Computed values

ZrNbMoIr (space group F-43m); SCAN; formation energy -0.57 eV per atom
SrCa₂Sb₂ (space group P3̄m1); DFT-r2SCAN; hole mass (harmonic mean over directions) 0.499 m_e
PtGe2 (space group Pnnm), +3.6% uniaxial strain along [001]; WC; density of states within about 0.2 eV of the Fermi level 0.436 states/eV per atom
trimagnesium dinitride (space group R3̄c); MS1; volume 12.0 Å³ per atom
Cd₃Pt₄Cu (space group I4/mmm); DFT-PBEsol; elastic constant C33 220.9 GPa; elastic constant C44 77.42 GPa; Poisson's ratio (Hill average) 0.357; longitudinal speed of sound in a polycrystal 4.068 km/s; transverse speed of sound in a polycrystal 1.918 km/s; elastic Debye temperature 256.1 K
Mn₂CoGe (space group F4̄3m), (001) biaxial strain, ε = -2%; DFT (LDA); volume 10.9 Å³ per atom
CdGa2O4 (space group P-42m); SevenNet-0 (machine-learned potential); volume 14.7 Å³ per atom
Ru2Al3 (space group I4/mmm); DFT-HSE06; lowest optical phonon at the zone centre (negative if imaginary) 151.5 cm⁻¹
AlSiSe (space group R3̄m); HSEsol; calculated smallest direct gap 2.210 eV
CsKH₂Br₄ (space group I422); DFT (LDA); elastic constant C13 11.93 GPa; elastic constant C33 20.01 GPa; elastic constant C44 5.16 GPa; Poisson's ratio (Hill average) 0.355
In2SnS (space group I-42d), +1.5% biaxial strain in the (001) plane; SOGGA; energy relative to the unstrained cell 1.843 meV/atom; mean in-plane stress, positive in tension 0.662 GPa
SrRh₂B₂N (space group I4/mmm), under an applied pressure of 10 GPa; SevenNet-l3i5 (machine-learned potential); volume 12.3 Å³ per atom
CdHgZn2Te4 (space group P-42m); DFT-HSE06; volume 32.0 Å³ per atom
La₂YO₃ (space group P3̄m1), (0001) biaxial strain, ε = +1.2%; DFT (LDA); density of states within about 0.2 eV of the Fermi level 0.427 states/eV per atom; energy relative to the unstrained cell 2.485 meV/atom; mean in-plane stress, positive in tension 2.388 GPa
TiSi₂O₆ (space group P3̄1m); DFT-PBEsol; formation energy -2.86 eV per atom
cobalt disilicide (space group I4/mcm); TM; volume 11.7 Å³ per atom [observed: CoSi2 (Fm-3m): volume = 12.87 Å³/atom (diffraction)]
Ba4As2ClBr (space group P2/m); DFT-r2SCAN (remark: doubtful); mean electron effective mass 0.47 electron masses
MoVTe₄ (space group P6̄m2); DFT-HSE06; largest spin moment on one atom 1.480 μB
LaInSe₂ (space group P2₁); DFT-r2SCAN (remark: without LO-TO splitting); highest zone-center phonon frequency 202 cm⁻¹
ZrAgGe₂ (space group P4/nmm); BLYP; volume 19.6 Å³ per atom
MgCdGe₂P₃As (space group P1); DFT-r2SCAN; lowest optical phonon at the zone centre (negative if imaginary) 73.93 cm⁻¹; mean electronic relative permittivity 9.995; long-wavelength refractive index (mean over directions) 3.161
Na2AgAuTe2 (space group P-6m2); MACE-MPA-0 (machine-learned potential); volume 27.6 Å³ per atom
HgZn2SeTe2 (space group Imm2); DFT-HSE06 (remark: without LO-TO splitting); highest zone-center phonon frequency 195 cm⁻¹
TiNiAg (space group I4mm); DFT-r2SCAN; volume 14.5 Å³ per atom
ZrNiCuIn (space group F-43m); DFT (LDA); volume 15.0 Å³ per atom
TeSeO₆ (space group R32), periodic 2/2 multilayer; DFT-PBEsol; elastic Debye temperature 642.3 K
ZrIr₂Ga (space group I4/mmm), fixed TiIr₂Ga cell; PET-OMat-S (machine-learned potential); lowest optical phonon at the zone centre (negative if imaginary) 143.8 cm⁻¹
YScIn2N4 (space group P4mm); vdW-DF3-opt1; volume 12.8 Å³ per atom
Ba₂Ag₂AsSb (space group P6̄m2); DFT-PBEsol; lowest optical phonon at the zone centre (negative if imaginary) 55.26 cm⁻¹
Li₄SrN₂ (space group I4₁/amd); PET-OMAD-S (machine-learned potential); shear modulus (Hill average) 34.50 GPa; Young's modulus (Hill average) 86.03 GPa; elastic constant C11 151.6 GPa; elastic constant C12 9.85 GPa; elastic constant C13 11.30 GPa; elastic constant C33 141.6 GPa
Na2AgTlCl6 (space group R3); DFT-PBEsol; volume 24.7 Å³ per atom
Zr3SeS (space group Cmcm); r2SCAN+rVV10; formation energy -1.35 eV per atom